First-principles data

tolovkite (IrSbS) (P2₁3) by HSE06 -> theoretical min. direct gap 2.32 eV
trigonal Li₅Te₂Cl (P3m1) by HSEsol -> theoretical min. direct gap 3.50 eV, crystallographic density Dx 3.05 g/cm^3, ΔE vs. competing phases 46 meV atom⁻¹
Fe2VO5 (Cmc21) by r²SCAN+U -> theoretical min. direct gap 1.33 eV
monoclinic Li₂YScO₄ (P2₁/m) by HSE06 -> theoretical min. direct gap 6.09 eV
monoclinic Lu₂CuPS₂ (C2/m) by HSE06 -> theoretical min. direct gap 0.85 eV
triclinic Cs₅SbS₄ (P1) by r²SCAN+rVV10 -> theoretical min. direct gap 1.90 eV
cubic LiSiB (F4̄3m) by r²SCAN -> theoretical min. direct gap 2.65 eV
CsBiF6 (Cmcm) by PBE -> theoretical min. direct gap 3.34 eV
orthorhombic CsKPtP₂ (Cmcm) by HSE06 -> theoretical min. direct gap 1.85 eV
monoclinic PdAl₂Cl₈ (P2₁/c) by r²SCAN+rVV10 -> theoretical min. direct gap 1.68 eV
orthorhombic ScNp₂O₆ (Immm) by HSE06 -> theoretical min. direct gap 1.69 eV
monoclinic CuNbO₃ (C2/m) by HSE06 -> theoretical min. direct gap 2.43 eV, crystallographic density Dx 4.83 g/cm^3, ΔE vs. competing phases 12 meV atom⁻¹; vs experimental value: smallest direct gap = 2.09 eV (powder, diffuse reflectance)
monoclinic Lu₂TaO₄(AsO₄) (P2/c) by HSE06 -> theoretical min. direct gap 5.76 eV
HfSiO4 (I41/amd) by r²SCAN -> theoretical min. direct gap 6.36 eV
CaZr(BO3)2 (R-3) by HSE06 -> theoretical min. direct gap 6.29 eV
rhombohedral Ba₂SrY₄O₉ (R3c) by HSE06 -> theoretical min. direct gap 5.48 eV